Computed values

Formula & Space group & System & experiment & Theory & Remark & Result \\
\hline
In$_{4}$Sc$_{4}$Lu$_{3}$YO$_{2}$ & No. 38 & - & - & PBEsol & doubtful: it relaxed to a cell whose proportions differ from the given one's by over 8% & density of states within about 0.4 eV of the Fermi energy 0.537 states/eV per atom; mixing energy relative to Y$_{2}$Sc$_{2}$In$_{2}$O and Lu$_{2}$Sc$_{2}$In$_{2}$O in the I4/mmm structure 1.065 meV atom⁻¹ \\
MoVSe$_{3}$Te & No. 44 & - & - & optB88-vdW & - & calculated energy gap 0.00 eV \\
CsPo & No. 194 & (11-20) slab, 12.4 Å thin film & - & PBEsol+D3 & - & calculated energy gap 0.00 eV \\
Be13AsTe12 & P-1 & middle pair & - & r2SCAN+D3(BJ) & - & shortest As–As distance 5.564 angstrom \\
BaIr2As2 & I4/mmm & (100) surface, 4.0 Å film & - & optB88-vdW & doubtful: it includes the strain energy of another functional's geometry & surface formation energy 1.17 J/m2 \\
CdIn2O4 & I41/amd & Pt substituting for In, 1 in 8 & - & r2SCAN & doubtful & total spin moment per cell 0.222 μB; largest atomic spin magnetic moment 0.092 μB \\
VNa$_{2}$KO$_{4}$ & No. 121 & (100) slab, 8.6 Å thin film & - & r2SCAN+rVV10 & - & surface formation energy 0.71 J/m2 \\
NiTiSi$_{4}$ & No. 12 & neutral missing Ti atom, pure-element reservoirs, 36-atom supercell & - & BEEF-vdW & doubtful: it includes the strain energy of another functional's geometry & defect formation enthalpy ΔH$_{f}$ 2.68 eV \\
Cu$_{10}$ZrSr & No. 47 & neutral H interstitial, simulation box of 24 atoms & - & HSE06 & - & density of states within about 0.4 eV of the Fermi energy 0.359 states/eV per atom \\
Mo$_{3}$WTaN$_{5}$ & No. 156 & neutral missing N atom (site 3 of 5), pure-element reservoirs, 40-atom supercell & - & PBEsol & doubtful & defect formation enthalpy ΔH$_{f}$ 2.33 eV \\
TaSnSe2 & P63/mmc & neutral Ta vacancy, 32-atom cell & - & r2SCAN-L & - & density of states within about 0.4 eV of the Fermi energy 0.441 states/eV per atom \\
Hf$_{2}$CN$_{4}$ & No. 164 & (10-11) slab, 14.2 Å thin film & - & r2SCAN & - & ionization energy 5.75 eV \\
Sc$_{2}$CF$_{2}$ & No. 164 & nanosheet, 2-layer stack & - & vdW-DF3-opt1 & - & cleavage energy E$_{cl}$ 0.37 J/m2 \\
SnPdSc & No. 190 & neutral missing Sn atom, simulation box of 36 atoms & - & PBEsol & - & density of states within about 0.4 eV of the Fermi energy 0.497 states/eV per atom \\
VTi$_{6}$Sb$_{2}$ & No. 189 & neutral vanadium on the Sb site, simulation box of 27 atoms & - & r2SCAN & - & density of states within about 0.4 eV of the Fermi energy 1.012 states/eV per atom \\
Na$_{6}$AsBi & No. 187 & - & - & HSE06 & - & cell volume per atom 27.9 A^3/atom \\
ilmenite-type NbLiO$_{3}$ & No. 148 & Fe substitutional on Li, 1 in every 8 substituted & undoped NbLiO3 (R3c): band gap = 3.97 eV (optical absorption edge) & DD-RSH-CAM & doubtful: the run may have ended in a false, metastable or unconverged electronic or spin state & calculated widest DOS gap near the Fermi level E$_{F}$ 3.281 eV; calculated energy separation between the highest filled and lowest empty states 0.000 eV \\
Zn$_{2}$Hg$_{2}$MgTe$_{5}$ & No. 119 & (100) slab, 8.9 Å thin film & - & HSE06 & - & calculated energy gap 1.73 eV \\
MnNi6Cd & P4/mmm & - & - & PBEsol+DMFT & - & maximum long-time d-shell magnetic moment in the paramagnetic phase 3.447 μB; maximum equal-time d-shell moment 3.630 μB \\
FeAsO$_{4}$ & No. 31 & (100) slab, 8.7 Å thin film & - & PBEsol+DMFT & not the ground state & maximum long-time d-shell magnetic moment in the paramagnetic phase 4.723 μB; maximum equal-time d-shell moment 4.749 μB \\
SnGe$_{3}$S$_{2}$Te$_{2}$ & No. 6 & Se substitutional on S (5-fold site), 1 in every 8 substituted & - & PBEsol & - & energy of substitution 0.04 eV \\
Ni$_{3}$ZrHf$_{2}$Mg$_{3}$ & No. 38 & - & - & AM05 & - & density of states within about 0.4 eV of the Fermi energy 0.840 states/eV per atom \\
Ta4Nb2C5 & C2/m & Cl substituting for C (site 3 of 3), 20% Cl & - & LDA & - & density of states within about 0.4 eV of the Fermi energy 0.448 states/eV per atom \\
La4CoTe2 & I4/mmm & (100) surface, 9.7 Å film & - & r2SCAN & - & density of states within about 0.2 eV of the Fermi energy 0.944 states/eV per atom \\